Simulation summary

GeSi₃C₃Sn in P3m1 | GFN1-xTB (tight binding) | average DOS within approximately ±0.2 eV of the Fermi level 0.064 states/eV per atom | Hill shear modulus 59.05 GPa | Hill-averaged Young's modulus 155.1 GPa | elastic stiffness c11 236.9 GPa | elastic stiffness c12 72.35 GPa | elastic stiffness c13 84.26 GPa
Pb₅C₃Ge₂ in P3m1, at 0.5 GPa | LDA | average DOS within approximately ±0.2 eV of the Fermi level 0.218 states/eV per atom
Ta₄Nb₂N₃ in Cm, -1% equibiaxial strain in (001) | rSCAN | average DOS within approximately ±0.2 eV of the Fermi level 0.342 states/eV per atom
rhombohedral chromium(III) selenide, ε_biax = +2.4% in the (0001) plane, all other strains zero | WC (remark: doubtful) | average DOS within approximately ±0.2 eV of the Fermi level 0.183 states/eV per atom | spin polarisation near the Fermi level 96.14 %
MnPtCo₂ in Cmm2, constrained to the MnFeCo₂ lattice | PBE | average DOS within approximately ±0.2 eV of the Fermi level 1.418 states/eV per atom | spin polarisation near the Fermi level -28.91 % | maximum site-projected spin moment 2.257 μB
Ni2SiGe in Pmc21 | PBEsol | average DOS within approximately ±0.2 eV of the Fermi level 0.255 states/eV per atom
YTe3 in Cmcm, +4.5% shear strain between [010] and [001] | vdW-DF-C09 | average DOS within approximately ±0.2 eV of the Fermi level 0.245 states/eV per atom
Hg₂SnSe₂Te in Imm2, constrained to the Pb₂SnSe₂Te lattice | PBEsol | average DOS within approximately ±0.2 eV of the Fermi level 0.366 states/eV per atom
TaZr2C2N in P3m1, on the lattice of HfZr2C2N | TPSS | average DOS within approximately ±0.2 eV of the Fermi level 0.307 states/eV per atom
LiScAuSn in F4̄3m | r2SCAN+rVV10 | average DOS within approximately ±0.2 eV of the Fermi level 0.504 states/eV per atom | mean Fermi velocity ⟨v_F⟩ 4.425 10⁵ m/s
hcp tin, at 3 GPa | PBE | average DOS within approximately ±0.2 eV of the Fermi level 0.501 states/eV per atom
RuCuAl4 in P4/mmm, +1.5% biaxial strain in the (110) plane, other dimensions held | PBE | average DOS within approximately ±0.2 eV of the Fermi level 0.358 states/eV per atom | strain energy 6.027 meV/atom | average in-plane normal stress (+ tensile, − compressive) 3.611 GPa
GaBAsSb in R3m, constrained to the InBAsSb lattice | rev-vdW-DF2 | average DOS within approximately ±0.2 eV of the Fermi level 0.435 states/eV per atom | mean Fermi velocity ⟨v_F⟩ 7.134 10⁵ m/s
Ge₂Si₅C in Pmm2 | r2SCAN | average DOS within approximately ±0.2 eV of the Fermi level 0.031 states/eV per atom
Ti2WGe6 in C222 | LDA | average DOS within approximately ±0.2 eV of the Fermi level 0.322 states/eV per atom
PdSb in F-43m | PBE | average DOS within approximately ±0.2 eV of the Fermi level 0.757 states/eV per atom | mean Fermi velocity ⟨v_F⟩ 7.770 10⁵ m/s | energy relative to the P63/mmc phase 383.2 meV/atom
TaSi₄C₅ in P3m1, -0.75% equibiaxial strain in (0001) | r2SCAN+rVV10 | average DOS within approximately ±0.2 eV of the Fermi level 0.265 states/eV per atom
Nb4CN3 in Pm, -1.5% biaxial strain in the (100) plane, other dimensions held | PBE | average DOS within approximately ±0.2 eV of the Fermi level 0.432 states/eV per atom | strain energy 11.05 meV/atom | average in-plane normal stress (+ tensile, − compressive) -9.850 GPa
Al₂Cu in I4/mmm, at 9 GPa | r2SCAN | average DOS within approximately ±0.2 eV of the Fermi level 0.349 states/eV per atom
MoRu₃ in Imm2 | PBE | average DOS within approximately ±0.2 eV of the Fermi level 0.852 states/eV per atom | mean Fermi velocity ⟨v_F⟩ 4.935 10⁵ m/s
NiPt in P6̄m2 | r2SCAN | average DOS within approximately ±0.2 eV of the Fermi level 1.152 states/eV per atom | mean Fermi velocity ⟨v_F⟩ 3.029 10⁵ m/s | spin polarisation near the Fermi level -69.80 % | maximum site-projected spin moment 0.902 μB [experimental value: Ni0.5Pt0.5 (alloy, Fm-3m): ordered moment = 0.28 μB (for Ni, magnetic diffuse neutron scattering)]
Cu2CoSnSe4 in I-42m, +2.4% biaxial strain in the (110) plane, other dimensions held | PBEsol | average DOS within approximately ±0.2 eV of the Fermi level 0.483 states/eV per atom | spin polarisation near the Fermi level -35.70 % | maximum site-projected spin moment 1.858 μB | strain energy 10.15 meV/atom | average in-plane normal stress (+ tensile, − compressive) 3.295 GPa
Ti2CoCu in P21/m | rev-vdW-DF2 | average DOS within approximately ±0.2 eV of the Fermi level 1.008 states/eV per atom
Fe₂PtPd₃Ni₂ in Amm2 | LAK | average DOS within approximately ±0.2 eV of the Fermi level 0.537 states/eV per atom | spin polarisation near the Fermi level -57.64 % | maximum site-projected spin moment 3.446 μB
Au₃Ag₃Sn₂ in P6̄m2 | PBE+D3 (remark: doubtful) | average DOS within approximately ±0.2 eV of the Fermi level 0.254 states/eV per atom
PtSb in P6₃/mmc, starting prototype: wurtzite | r2SCAN (remark: doubtful) | average DOS within approximately ±0.2 eV of the Fermi level 0.598 states/eV per atom | mean Fermi velocity ⟨v_F⟩ 7.330 10⁵ m/s
NiAs-type PtBi in P63/mmc | r2SCAN | average DOS within approximately ±0.2 eV of the Fermi level 0.439 states/eV per atom | mean Fermi velocity ⟨v_F⟩ 9.509 10⁵ m/s
HfSi₄Ge₅ in Cm | PBEsol | average DOS within approximately ±0.2 eV of the Fermi level 0.159 states/eV per atom
TaNiAl₂ in I4̄m2, under uniaxial strain of +1% in the [110] direction | PW91 | average DOS within approximately ±0.2 eV of the Fermi level 0.753 states/eV per atom | mean Fermi velocity ⟨v_F⟩ 3.160 10⁵ m/s
Ag₃Zn₂ in R3̄m | PBEsol (remark: doubtful) | average DOS within approximately ±0.2 eV of the Fermi level 0.261 states/eV per atom
Mn₆O in P3̄1m | r2SCAN | average DOS within approximately ±0.2 eV of the Fermi level 1.024 states/eV per atom
CrFeAs₂ in P3̄m1, +1.5% equibiaxial strain in (0001) | PBE | average DOS within approximately ±0.2 eV of the Fermi level 0.689 states/eV per atom | mean Fermi velocity ⟨v_F⟩ 3.201 10⁵ m/s | spin polarisation near the Fermi level 49.74 % | maximum site-projected spin moment 2.413 μB | strain energy 4.588 meV/atom | average in-plane normal stress (+ tensile, − compressive) 3.297 GPa